| Formula | Symmetry | Theory | Remark | Magnetization M [Bohr magnetons per atom] | observed |
|---|---|---|---|---|---|
| anti-Ruddlesden–Popper Ca4As2O | I4/mmm | r²SCAN+rVV10 | - | 0.0 | - |
| ordered Mg$_{0.5}$Hg$_{0.5}$Se | Pmn2$_{1}$ | r²SCAN | - | 0.0 | - |
| La2Pd4Ge3As | P4mm | r²SCAN | - | 0.0 | - |
| ScCuBa$_{2}$O$_{4}$ | P4/mmm | r²SCAN | - | 0.0 | - |
| Ru$_{2}$PrSi$_{2}$ | I4/mmm | r²SCAN | 4f moments left out | 0.0 | saturation moment per atom 0.54 μB (single crystal, magnetization) |
| InNi$_{6}$Te$_{2}$ | I4mm | r²SCAN | the magnetic order is undecided | 0.0 | - |
| GaCo$_{4}$Mn$_{3}$ | I4/mmm | r²SCAN | - | 1.5 | - |
| CaTaB4 | P6/mmm | r²SCAN | - | 0.0 | - |
| PtNi$_{7}$Si$_{8}$ | P$\bar{1}$ | r²SCAN | - | 0.0 | - |
| Ca$_{6}$N$_{3}$ClF$_{2}$ | P$\bar{3}$m1 | r²SCAN | - | 0.0 | - |
| ordered Mg$_{0.2}$Zn$_{0.8}$Se | I$\bar{4}$ | r²SCAN | - | 0.0 | - |
| ordered ZnSnAs$_{0.5}$P$_{1.5}$ | C2 | r²SCAN | - | 0.0 | - |
| FeSi2 | Cmce | r²SCAN | - | 0.0 | - |
| PaC | Fm-3m | r²SCAN | - | 0.0 | - |
| Zr2Se | P63/mmc | r²SCAN | - | 0.0 | - |
| Ga$_{2}$Sr$_{3}$O$_{6}$ | I4/mmm | r²SCAN | - | 0.0 | - |
| Sn5O2(PO4)2 | P-1 | r²SCAN | - | 0.0 | - |
| Sc$_{5}$GeTe$_{4}$ | I4/m | r²SCAN+rVV10 | - | 0.0 | - |
| CaAgSi2 | P21/m | r²SCAN | - | 0.0 | - |
| Mo2N | I41/amd | r²SCAN | - | 0.0 | - |
| FeMoP | Pnma | r²SCAN | the magnetic order is undecided | 0.0 | - |
| PrRu2Ge2 | I4/mmm | r²SCAN | 4f moments left out | 0.0 | - |
| GaMgY | P$\bar{6}$2m | r²SCAN | - | 0.0 | - |
| BaCdAsF | P4/nmm | r²SCAN+rVV10 | - | 0.0 | - |